Computed values

formula, space group, case, method, result, experiment
CdAu2SiTe4, "I-42m, tetragonal", -, HSE12s, calculated Eg^dir 0.458 eV; hole effective mass (harmonic mean over directions) 0.119 m0, -
BiMn2Na3O6, "C2/m, monoclinic", at 5 GPa, r2SCAN+rVV10, largest atomic spin magnetic moment 3.630 μ_B, -
Pt5Ru, "C2/m, monoclinic", at 16 GPa, MACE-MPA-0 (machine-learned potential), bulk modulus 349 GPa, -
V6Ti2Zr, "C2/m, monoclinic", on the lattice of ZrTi2Nb6, r2SCAN, bulk modulus 56 GPa, -
YAsO4, "I4_1/amd, tetragonal", -, HSE06, atomic volume 10.7 Å³/atom, volume 12.40 Å³/atom (diffraction)
Pb7SiC4, "P3m1, trigonal", -, LDA, "near-Fermi-level density of states (DOS, window half-width ≈ 0.4 eV) 0.314 states/eV per atom", -
HgSiCl6, R-3, -, evGW0@r2SCAN, calculated Eg^dir 3.812 eV, -
foordite Nb2SnO6, -, +1.5% biaxial strain in the (001) plane, PET-MAD-S 1.6 (machine-learned potential), strain energy per atom 3.660 meV atom⁻¹; average of the two in-plane principal stresses (tension taken as positive) 2.949 GPa, -
ZnHgZr6, "Pm-3, cubic", -, PBEsol, atomic volume 20.4 Å³/atom, -
PbCuAgY, "F-43m, cubic", -, MACE-MPA-0 (machine-learned potential), atomic volume 21.5 Å³/atom, -
GaB2NSb2, "P3m1, trigonal", -, HISS, calculated band gap Eg 0.00 eV, -
Rh3ReAs4, Pm, -, PBEsol, "near-Fermi-level density of states (DOS, window half-width ≈ 0.2 eV) 0.546 states/eV per atom", -
U2RbKO6, "Fm-3m, cubic", +1% uniaxial strain along [111], LDA+U, largest atomic spin magnetic moment 0.853 μ_B; strain energy per atom 0.668 meV atom⁻¹; uniaxial tensile stress (negative in compression) 1.367 GPa, -
W5Nb2, "R-3m, rhombohedral", +2% biaxial strain in the (11-20) plane, r2SCAN, lattice constant c 19.86 Å; density ρ 15.60 g/cm3; mean NN distance 2.744 Å; shortest Nb nearest-neighbour distance 2.759 Å; longest Nb bond length in the first coordination shell 2.889 Å; strain perpendicular to the (11-20) plane -1.807 %, -
IrCr5, "P4/mmm, tetragonal", -3% biaxial strain in the (001) plane, PBEsol, strain perpendicular to the (001) plane 3.711 %, -
CeIrAl4Sn2, P4/mmm, -, PET-OMat-S (machine-learned potential), elastic stiffness constant C44 27.42 GPa; Poisson's ratio (Voigt–Reuss–Hill average) 0.334; aggregate compressional wave velocity VP 4.153 km/s; polycrystalline transverse sound velocity 2.075 km/s; elastic Debye temperature θD 249.2 K, -